GGA-PBE run on Cu2GaO4Sc (P-3m1) finished: calculated smallest direct gap = 1.617 eV
HSE run on GeHfO4 (Cmmm) finished: calculated smallest direct gap = 3.355 eV
GGA-PBE run on Mg5O6Zn (C2/m), -1% biaxial strain in the (001) plane finished: calculated smallest direct gap = 3.753 eV
HSE06@PBE run on Ba2HfPbO6 (P4/mmm) finished: calculated smallest direct gap = 1.758 eV
HSE run on Ge4SSe3 (Pm), at 2 GPa finished: calculated smallest direct gap = 1.442 eV
PBEsol0 run on InAl3P4 (P3m1), +1% biaxial strain in the (11-20) plane finished: calculated smallest direct gap = 3.014 eV
GGA-PBE run on OTe2Y2 (P-6m2) finished: calculated smallest direct gap = 0.890 eV
PBE+D3(BJ) run on orthorhombic tridymite (silicon dioxide) (C2221) finished: calculated smallest direct gap = 5.570 eV [measured: SiO2 (P42/mnm): optical gap = 8.75 eV (single crystal, 290 K, optical absorption threshold)]
HSE run on TiO2 (titania) (P42/nmc), on the lattice of ZrO2 finished: calculated smallest direct gap = 3.374 eV [measured: unstrained TiO2 (anatase, I41/amd): smallest direct gap = 3.98 eV (experiment quoted from earlier work)]
GGA-PBEsol run on K2NbO6Ta (Fm-3m), at 5 GPa finished: calculated smallest direct gap = 1.884 eV
HSE run on CdO6Sc2Sn (P-3m1) finished: calculated smallest direct gap = 1.473 eV
HSE run on elpasolite-type AlF6NaRb2 finished: calculated smallest direct gap = 9.337 eV
GGA-PBEsol run on Ge2S3Se, sheet, on the lattice of Sn2S3Se finished: calculated smallest direct gap = 0.699 eV
HSEsol run on α-titanium nitride bromide finished: calculated smallest direct gap = 1.480 eV
PBE0 run on LaYO3 (lanthanum yttrium oxide) (P3m1) finished: calculated smallest direct gap = 6.785 eV
r²SCAN run on Na2H2OSe (Pm), on the lattice of Na2H2OS finished: calculated smallest direct gap = 3.379 eV